Task: estimate the r²SCAN result for YInTe2 in R-3m (remark: doubtful: the gap is so narrow that the bands may be inverted).
Answer: orientationally averaged effective hole mass (harmonic average) 0.160 m0

Q: What does r²SCAN give for Cu$_{4}$Ti$_{3}$ in I4/mmm (uniaxial strain ∥ [001]: +0.5%)?
A: The mean lateral strain ε$_{lat}$ is -0.172 %.

Task: estimate the HISS result for Rb2HgSiSe4 in I-42m.
Answer: elastic Debye temperature θ$_{D}$ 154.7 K

Q: What does HSE give for Y$_{2}$CaF$_{8}$ in C2/m?
A: The softest optical mode frequency at q = 0 (negative if unstable) is 71.83 1/cm.

Task: estimate the HSE result for ScGa2 in P21/m.
Answer: calculated VBM–CBM gap 0.0 eV

Task: estimate the GGA-PBEsol result for ordered GaP$_{0.8}$Sb$_{0.2}$ in I-4m2 (remark: doubtful).
Answer: mean clamped-ion dielectric constant 12.22, directionally averaged lattice thermal conductivity κ$_{L}$ at 300 K 23.33 W m⁻¹ K⁻¹, lattice thermal conductivity perpendicular to the c axis at 300 K 28.36 W m⁻¹ K⁻¹, average κ$_{L}$ at 300 K (isotopically pure) 24.27 W m⁻¹ K⁻¹ and n$_{avg}$ (long-wavelength limit, mean over directions) 3.495

Task: estimate the r²SCAN result for In2Ga2PAs3 in R3m (+2% biaxial strain in the (10-10) plane).
Answer: unit-cell edge length c 41.47 angstrom, density 5.063 g/cm3, mean NN distance 2.509 angstrom, shortest In–neighbor distance in the first coordination shell 2.594 angstrom, d$_{max}$ from In to its first coordination shell 2.680 angstrom and strain perpendicular to the (10-10) plane -1.278 %

Q: What does r²SCAN give for ZrZnCu$_{2}$Se$_{4}$ in I-42m (under +4.5% shear between [001] and [100])?
A: The total energy per atom referenced to zero strain is 2.554 meV/atom and the shear stress component is 0.800 GPa.

Task: estimate the GGA-PBEsol result for AuLaOS in Cmme (remark: doubtful).
Answer: static dielectric constant 21

Q: What does SevenNet-l3i5 (machine-learned potential) give for Co$_{2}$YSiAs in I4mm?
A: The average volume per atom is 15 Å³ per atom.

Task: estimate the r²SCAN result for ordered Ga$_{0.75}$Al$_{0.25}$N in Cm (remark: without LO-TO splitting).
Answer: highest optical phonon frequency at Γ 832 1/cm

Task: estimate the optB88-vdW result for Pt$_{2}$HfSe$_{4}$Te$_{2}$ in P-3m1 (remark: doubtful).
Answer: mean density of states in a window of roughly ±0.2 eV centred on E$_{F}$ 0.328 states/eV per atom

Q: What does HSE give for NiCuP in P4/nmm?
A: The calculated VBM–CBM gap is 0.0 eV.

Q: What does r2SCAN+SOC give for Al$_{2}$TaTi in P2/m?
A: The average volume per atom is 17 Å³ per atom.

Task: estimate the r²SCAN result for CuZn$_{2}$CoMg$_{2}$ in C2/m (remark: without LO-TO splitting).
Answer: highest optical phonon frequency at Γ 314 1/cm

Task: estimate the LDA+SOC result for PtPdSr$_{2}$Ge$_{6}$ in Amm2.
Answer: mean density of states in a window of roughly ±0.2 eV centred on E$_{F}$ 0.330 states/eV per atom

Q: What does r²SCAN give for MgSiO$_{3}$ ilmenite (uniaxial [0001] strain of +4.5%, laterally clamped)?
A: The total energy per atom referenced to zero strain is 18.82 meV/atom and the σ (uniaxial, tension positive) is 15.20 GPa.

Q: What does SevenNet-l3i5 (machine-learned potential) give for InYS$_{2}$ in R-3m?
A: The softest optical mode frequency at q = 0 (negative if unstable) is 36.35 1/cm.

Q: What does GGA-PBEsol give for Cu$_{3}$ZrY$_{2}$ in P-3m1?
A: The ΔH$_{f}$ is -0.1 eV atom⁻¹.

Task: estimate the HSE result for PtMn in Pmma (remark: not the ground state; doubtful).
Answer: calculated VBM–CBM gap 0.0 eV
In the lab, PtMn (P4/mmm) shows a band gap of 0 eV (metallic, no gap).

Task: estimate the PET-OMAD-S (machine-learned potential) result for Al$_{5}$GaN$_{5}$As in R3.
Answer: average volume per atom 12 Å³ per atom

Q: What does MACE-MPA-0 (machine-learned potential) give for monoclinic TaMoGe2Si2 in C2/m?
A: The B$_{0}$ is 177 GPa.

Q: What does HSE give for Sn$_{3}$Se$_{4}$ in C2/m?
A: The calculated VBM–CBM gap is 0.0 eV.

Q: What does DD-r2SCANH give for KHI2 in I4/mcm (+3% biaxial strain in the (001) plane)?
A: The calculated VBM–CBM gap is 6.0 eV.

Task: estimate the r²SCAN result for Cu$_{2}$SiS$_{3}$ in Imm2 ((010) in-plane biaxial strain of -0.75%).
Answer: total energy per atom referenced to zero strain 1.017 meV/atom and half-trace of the in-plane stress tensor (compression negative) -1.256 GPa

Task: estimate the GGA-PBEsol result for LaIrGa3 in I4mm.
Answer: average volume per atom 19 Å³ per atom

Task: estimate the HSE result for SnCdO$_{3}$ in Cmcm (fixed SrSnO$_{3}$ cell) (remark: without LO-TO splitting).
Answer: highest optical phonon frequency at Γ 616 1/cm

Task: estimate the HSE12s result for Rh$_{2}$Zr in Fd-3m.
Answer: calculated VBM–CBM gap 0.0 eV

Task: estimate the PET-OMAD-S (machine-learned potential) result for Ta2Co in I4/mcm (+2% biaxial strain in the (110) plane, other dimensions held).
Answer: total energy per atom referenced to zero strain 15.87 meV/atom and half-trace of the in-plane stress tensor (compression negative) 8.175 GPa

Task: estimate the MACE-MPA-0+D3(BJ) (machine-learned potential) result for In$_{2}$Ba$_{3}$As$_{2}$P$_{2}$ in C2.
Answer: B$_{0}$ 44 GPa

Q: What does r²SCAN give for SnPb$_{5}$S$_{5}$Te in P3m1?
A: The ΔH$_{f}$ is -0.6 eV atom⁻¹.

Q: What does DD-RSH-CAM give for Ta$_{2}$O$_{5}$ in Pmmn?
A: The calculated VBM–CBM gap is 4.4 eV.
When Ta2O5 (phase not stated) is measured, the band gap is 3.9 eV.